Calculated properties

Ca4CuO5 (calcium copper oxide) (#87), keeping the Ca4AgO5 lattice by LDA → net spin moment 0.00 μB/atom
Rb2LiSbF6 (Fm-3m) by r²SCAN → ΔHf -2.80 eV per atom
GaAl5P5As (#156), biaxially strained by -1.2% in the (0001) plane by PBEsol → hole conductivity effective mass (directional harmonic mean) 0.366 m_e, energy difference ΔE with respect to the unstrained lattice 3.565 meV atom⁻¹, mean in-plane stress σ∥ (positive = tensile) -2.277 GPa
Li5RuO4 (lithium ruthenium oxide) (#12) by TPSS → maximum local spin moment 2.209 Bohr magnetons
BaMo2O4 (Imma) by PBEsol → ΔHf -1.83 eV per atom
Cs3TeO4F (I4/mcm) by SevenNet-0 (machine-learned potential) → incompressibility 18 GPa
ScInCS (#10), under uniaxial strain of +1% in the [001] direction by HSE06 → average DOS within approximately ±0.2 eV of the Fermi level 0.077 states/eV per atom
Mn-Co compound Mn5Co (#189), +3% [0001]/[11-20] shear strain by r²SCAN → average DOS within approximately ±0.2 eV of the Fermi level 1.220 states/eV per atom, energy difference ΔE with respect to the unstrained lattice 4.259 meV atom⁻¹, τ 4.275 GPa
Tl2GeSe3 (#2), (001) biaxial strain, ε∥ = +1.5%, ε⊥ = 0 by PBEsol → hole conductivity effective mass (directional harmonic mean) 0.590 m_e, energy difference ΔE with respect to the unstrained lattice 1.361 meV atom⁻¹, mean in-plane stress σ∥ (positive = tensile) 0.573 GPa
ScBiSe3 (scandium bismuth selenide) (#11) by HSE06 → theoretical minimum direct band gap 1.753 eV, hole conductivity effective mass (directional harmonic mean) 0.471 m_e, VRH shear modulus G 15.45 GPa, Young's modulus (Voigt–Reuss–Hill average) 39.53 GPa, Poisson's ratio νH in the Hill approximation 0.279, isotropic aggregate VP 2.981 km s⁻¹
HfW2O8 (hafnium tungsten oxide) (#164), biaxially strained by -2% in the (0001) plane by rev-vdW-DF2 → energy difference ΔE with respect to the unstrained lattice 4.522 meV atom⁻¹, mean in-plane stress σ∥ (positive = tensile) -2.347 GPa
C31H19N3 (#9), at a pressure of 1.5 GPa by r2SCAN+D3(BJ) → theoretical bandgap 2.41 eV
CsCuBr3 (cesium copper bromide) (#139), under uniaxial strain of +2.4% in the [001] direction by r²SCAN → mean atomic volume 31.4 Å³ per atom [measured: unstrained CsCuBr3 (C2221): volume 30.98 Å³/atom (diffraction)]
C5H4N2O2 (#11), at a pressure of 1 GPa by HSE06+D3(BJ) (remark: without LO-TO splitting) → highest phonon wavenumber at q = 0 (without LO–TO splitting) 3288 1/cm
Rb-K-Cu-Bi compound Rb2KCu3Bi2 (#166) by HSE12 → theoretical minimum direct band gap 2.001 eV, median optical excitation energy 3.659 eV
MgZnHg2SeTe3 (#38) by HSE06 → relative energy vs. Pmm2 ordering 1.017 meV atom⁻¹
Pt-Li compound PtLi8 (#139), biaxially strained by -2.4% in the (001) plane by PET-OMAD-S (machine-learned potential) → energy difference ΔE with respect to the unstrained lattice 2.370 meV atom⁻¹, mean in-plane stress σ∥ (positive = tensile) -0.936 GPa
Zr4MoN5 (zirconium molybdenum nitride) (#166) by WC → mean atomic volume 11.5 Å³ per atom
KNiRhCl6 (potassium nickel rhodium chloride) (#162) by LDA → maximum local spin moment 1.212 Bohr magnetons
Al3PAs2 (I-4m2), on the lattice of Ga3PAs2 by HSE06 → theoretical bandgap 2.13 eV
Ag2Te3 (silver telluride) (#166) by rVV10 → mean atomic volume 27.1 Å³ per atom
W2MoGe6 (tungsten molybdenum germanide) (#21) by r²SCAN → ρ 11.02 g cm⁻³, average nearest-neighbor distance ⟨dNN⟩ 2.646 Å, a 4.804 Å, unit-cell edge length b 8.333 Å, c 6.768 Å, average distance from the W site to its 10 nearest neighbors 2.726 Å
B4NP2As (Pm) by GFN1-xTB (tight binding) → lowest optical-branch frequency at the BZ center (negative for an imaginary mode) 170.4 1/cm
Pt-Cd compound Pt5Cd (#65) by LAK → mean atomic volume 16.7 Å³ per atom